DFT results

monoclinic Ti<sub>4</sub>CO [P2/m, no. 10] was studied in MACE-MPA-0 (machine-learned potential), where its average volume per atom equals 12.6 Å³ per atom.
Within DFT (r2SCAN), rhombohedral NaIH<sub>6</sub> [R-3m, no. 166] is found to have an average volume per atom of 18.8 Å³ per atom.
Within rVV10, Zr3S5Te [P3m1] is found to have an average volume per atom of 24.4 Å³ per atom.
In experiments on VZn3 (Pm-3m), the volume is 14.24 Å³/atom (diffraction). Within DFT (LDA), cubic VZn<sub>3</sub> [Pm-3m, no. 221] is found to have an average volume per atom of 12.9 Å³ per atom.
Within DFT (r2SCAN), LuRu2P2 [I4/mmm] is found to have an average volume per atom of 15.1 Å³ per atom.
Ag2C [Fm-3m] was studied in mBEEF, where its average volume per atom equals 14.7 Å³ per atom.
trigonal MgZn<sub>5</sub>S<sub>2</sub>Te<sub>4</sub> [P3m1, no. 156] (at a pressure of 6 GPa) was studied in DFT (LDA), where its average volume per atom equals 22.7 Å³ per atom.
Within DFT (PBEsol), monoclinic CdSnZn<sub>2</sub>Te<sub>4</sub> [C2/m, no. 12] is found to have an average volume per atom of 25.5 Å³ per atom.
Within optB88-vdW, hexagonal ZrPt<sub>6</sub>Si<sub>4</sub> [P-6m2, no. 187] is found to have an average volume per atom of 15.7 Å³ per atom.
monoclinic Ga<sub>4</sub>SiO<sub>8</sub> [C2/m, no. 12] was studied in PET-OMAD-S (machine-learned potential), where its average volume per atom equals 10.5 Å³ per atom.
orthorhombic ordered Ga<sub>0.5</sub>Al<sub>0.5</sub>BP<sub>2</sub> [Amm2, no. 38] (under biaxial strain of -2% in the (001) plane) was studied in revM06, where its average volume per atom equals 15.2 Å³ per atom.
Within DFT (PBEsol), Ag2BiAsO6 [C2] (+1.2% uniaxial strain along [100]) is found to have an average volume per atom of 13.6 Å³ per atom.
Within hybrid DFT (HSE06), trigonal Cd<sub>5</sub>HgSe<sub>4</sub>Te<sub>2</sub> [P3m1, no. 156] (+1.5% axial strain in the [11-20] direction) is found to have an average volume per atom of 31.3 Å³ per atom.
orthorhombic Hf<sub>3</sub>NbN<sub>4</sub> [Pmm2, no. 25] was studied in SevenNet-0 (machine-learned potential), where its average volume per atom equals 11.8 Å³ per atom.
Within CHGNet 0.3.0 (machine-learned potential), KRbAg2O4 [Amm2] (at 7.5 GPa) is found to have an average volume per atom of 15.6 Å³ per atom.
Within HISS, MgAuIn [F-43m] is found to have an average volume per atom of 22.5 Å³ per atom.
Within SCAN+rVV10, tetragonal Gd<sub>2</sub>AsO<sub>2</sub> [I4/mmm, no. 139] is found to have an average volume per atom of 18.4 Å³ per atom.
tetragonal ordered Rb<sub>0.5</sub>K<sub>0.5</sub>Au<sub>2</sub>P [I-4, no. 82] was studied in DFT (r2SCAN), where its average volume per atom equals 31.4 Å³ per atom.
Within hybrid DFT (HSE06), Au2Al2SeS3 [Cm] is found to have an average volume per atom of 24.5 Å³ per atom.
cubic SrCaAgP [F-43m, no. 216] was studied in AM05, where its average volume per atom equals 24.2 Å³ per atom.
Within SevenNet-0 (machine-learned potential), tetragonal Ir<sub>2</sub>ZnAl [P4/mmm, no. 123] is found to have an average volume per atom of 14.1 Å³ per atom.
Within AM05, cubic ordered Mg<sub>0.25</sub>Hg<sub>0.75</sub>O [P-43m, no. 215] is found to have an average volume per atom of 16.2 Å³ per atom.
Within MACE-MPA-0 (machine-learned potential), BaLaIn4 [P6/mmm] is found to have an average volume per atom of 31.9 Å³ per atom.
Measurements on unstrained SrCO3 (Pnma) find a volume of 12.76 Å³/atom (diffraction). Within hybrid DFT (HSE06), rhombohedral strontium carbonate [R3m, no. 160] (-0.75% axial strain in the [0001] direction) is found to have an average volume per atom of 13.1 Å³ per atom.
Within DFT (PBEsol), rhombohedral RbZn<sub>4</sub>P<sub>2</sub>Bi [R-3m, no. 166] is found to have an average volume per atom of 22.9 Å³ per atom.
Within PET-OMAD-S+D3(BJ) (machine-learned potential), monoclinic GeSSe [P2<sub>1</sub>/c, no. 14] is found to have an average volume per atom of 23.0 Å³ per atom.
Within BEEF-vdW, tetragonal Rh<sub>3</sub>AgGa<sub>2</sub> [P4/mmm, no. 123] is found to have an average volume per atom of 14.9 Å³ per atom.
tetragonal Ti<sub>5</sub>Pd [P4/mmm, no. 123] was studied in BLYP (remark: doubtful: it relaxed to a cell whose proportions differ from the given one's by over 8%), where its average volume per atom equals 17.3 Å³ per atom.
Within DFT (PBEsol), monoclinic ordered CaSn<sub>0.5</sub>Ge<sub>0.5</sub>Se<sub>2</sub> [P2/m, no. 10] (under biaxial strain of -1.5% in the (001) plane) is found to have an average volume per atom of 24.7 Å³ per atom.
orthorhombic ordered Cs<sub>0.25</sub>Rb<sub>0.5</sub>K<sub>0.25</sub>I [Cmmm, no. 65] was studied in WC, where its average volume per atom equals 49.2 Å³ per atom.
trigonal Sr<sub>2</sub>CaO<sub>3</sub> [P-3m1, no. 164] was studied in OFR2, where its average volume per atom equals 15.8 Å³ per atom.
Within DFT (PBEsol), orthorhombic Hf<sub>2</sub>AlSiGe [Imm2, no. 44] is found to have an average volume per atom of 16.9 Å³ per atom.